Calculated properties

We ran HSE06 on Al6P3As2Sb (space group Cm) and found that its calculated minimum direct band gap is 1.562 eV.
We ran LDA on Ba₂RuSnO₆ (space group P4/mmm) (biaxial ε∥ = +1%, (001) plane) (remark: doubtful) and found that its magnetization M is 0.0 μB/atom.
We ran PBE on antifluorite magnesium plumbide (remark: doubtful) and found that its near-Fermi-level density of states (DOS, window half-width ≈ 0.2 eV) is 0.097 states/eV per atom.
When rock-salt niobium carbide is calculated with LDA, the cell volume per atom is 11 A^3/atom. As measured, it has a volume of 11.16 Å³/atom (diffraction).
We ran LDA on L12 Pt$_3$Ga (space group Pm$\bar{3}$m, No. 221) and found that its near-Fermi-level density of states (DOS, window half-width ≈ 0.2 eV) is 0.601 states/eV per atom and its Fermi velocity averaged over the Fermi surface is 3.657 10⁵ m/s.
When monoclinic ordered PtGe$_{0.25}$Si$_{0.75}$ (space group Pm, No. 6) ((001) in-plane biaxial strain of +1%) is calculated with PET-OMAD-S (machine-learned potential), the strain energy is 2.410 meV per atom and the ⟨σ$_∥$⟩ (tension positive) is 2.498 GPa.
We ran PBEsol on ZnBi2SnO6 (space group R3) and found that its static dielectric constant is 34.
When Cs2SnBr2I4 (space group Imm2) (-1.6% uniaxial strain along [001]) is calculated with HSE06@PBE, the calculated minimum direct band gap is 1.252 eV. As measured, Cs2SnBr2I4 (alloy, Fm-3m) has an optical gap of 1.4 eV (film, UV-vis-NIR absorption edge).
When GeSi3 (space group R3m) (+3% biaxial strain in the (0001) plane, other dimensions held) is calculated with GFN1-xTB (tight binding), the lowest Γ-point phonon frequency excluding acoustic modes (imaginary reported as negative) is 83.26 cm^-1.
We ran PBE+D3 on tetragonal LiGaO$_2$ (lithium gallate) (space group P4/mmm, No. 123) (remark: doubtful) and found that its cell volume per atom is 8 A^3/atom. As measured, LiGaO2 (Pna21) has a volume of 10.75 Å³/atom (diffraction).
We ran PET-OMat-S (machine-learned potential) on cubic YAg$_3$B (space group Pm$\bar{3}$m, No. 221) (using the YRh$_3$B cell parameters) and found that its compression modulus is 238 GPa.
We ran TPSS on monoclinic ordered Mg$_{0.75}$Zn$_{0.25}$O (space group C2/c, No. 15) (remark: doubtful: it includes the strain energy of another functional's geometry) and found that its enthalpy of formation is -2.5 eV atom⁻¹.
We ran PBE on orthorhombic Au$_4$In$_7$Bi (space group Amm2, No. 38) (+2.4% (100) biaxial strain, out-of-plane dimension fixed) and found that its average nearest-neighbor distance ⟨d$_{NN}$⟩ is 2.926 Å, its d$_{min}$(In–first shell) is 2.897 Å and its maximum distance from In to its first-shell neighbors is 3.458 Å.
When tetragonal Zr$_2$SnSiO$_8$ (space group I$\bar{4}$m2, No. 119) ((001) in-plane biaxial strain of +1%) is calculated with rigid-ion Morse (force field), the cell volume per atom is 12 A^3/atom.
When rhombohedral SrFe$_2$HfO$_6$ (space group R32, No. 155) is calculated with PBEsol, the cell volume per atom is 11 A^3/atom.
We ran PBE on orthorhombic NiWMo$_2$ (space group Cmm2, No. 35) (+1.6% [100] uniaxial strain) and found that its near-Fermi-level density of states (DOS, window half-width ≈ 0.2 eV) is 0.794 states/eV per atom, its Fermi velocity averaged over the Fermi surface is 4.575 10⁵ m/s, its strain energy is 2.246 meV per atom and its uniaxial stress (tension positive) is 3.014 GPa.
When rhombohedral ScAlO$_3$ (scandium aluminate) (space group R3c, No. 161) is calculated with r²SCAN+rVV10, the calculated band gap is 5.3 eV.
When orthorhombic ZrSi$_2$O$_6$ (space group C222, No. 21) ((100) in-plane biaxial strain of -1.5%) is calculated with LDA, the average electron effective mass is 0.55 mₑ.
We ran PBEsol+D3(BJ) on LiH (space group Fm-3m) (+1.6% uniaxial strain along [111], other dimensions held) (remark: without LO-TO splitting) and found that its highest phonon wavenumber at q = 0 (without LO–TO splitting) is 686 cm^-1. In the lab, unstrained LiH (Fm-3m) shows a highest zone-centre phonon of 592.4 cm⁻¹.
We ran rVV10 on orthorhombic iron selenide (space group Cmme, No. 67) ((001) in-plane biaxial strain of +0.75%) and found that its unit-cell parameter a is 5.256 Å, its cell parameter along the b axis is 5.330 Å, its cell parameter along the c axis is 5.585 Å, its mass density is 5.722 g/cm³, its average nearest-neighbor distance ⟨d$_{NN}$⟩ is 2.382 Å and its d$_{min}$(Fe–first shell) is 2.382 Å. As measured, FeSe (Cmme) has a = 5.309, b = 5.331, c = 5.487 Å (50 K, neutron powder diffraction, on the paper's own axes). As measured, unstrained FeSe (P4/nmm) has a density of 6.7 g/cm³ (300 K).
When Ba3SrNb2O9 (space group P-3m1) is calculated with PBE0@PBE, the calculated band gap is 5.6 eV.
When orthorhombic ordered Ge$_{0.25}$Si$_{0.75}$O$_2$ (space group Cmmm, No. 65) ((001) in-plane biaxial strain of +1.6%) is calculated with r²SCAN+rVV10, the average electron effective mass is 0.43 mₑ.
We ran MACE-MPA-0 (machine-learned potential) on tetragonal Al$_3$Ta$_2$N$_3$O$_4$ (space group I$\bar{4}$m2, No. 119) and found that its enthalpy of formation is -1.5 eV atom⁻¹.
When AlB2As3 (space group Amm2) is calculated with rVV10, the mass density is 3.517 g/cm³, the average nearest-neighbor distance ⟨d$_{NN}$⟩ is 2.029 Å, the unit-cell parameter a is 7.513 Å, the cell parameter along the b axis is 3.574 Å, the cell parameter along the c axis is 19.23 Å and the average distance from the As site to its first coordination shell is 2.002 Å.